Simulation summary

Co2 Sc1 Sn1 in #123 / r²SCAN+rVV10 / DOS within ~0.4 eV of EF: 0.310 states/eV per atom / spin polarization near EF: 31.82 % / max. atomic spin moment ms: 0.917 μ_B [experimental value: Co2 Sc1 Sn1 (Fm-3m): ordered moment = 0.55 μB (for Co, magnetization at 5 K)]
Al4 As1 Ga4 N7 in #8, point defect Hg_Al (site 3 of 4), Hg doping level: 25% / HISS (remark: doubtful: the k-mesh, or the interpolation on it, may be too coarse) / DOS within ~0.4 eV of EF: 0.061 states/eV per atom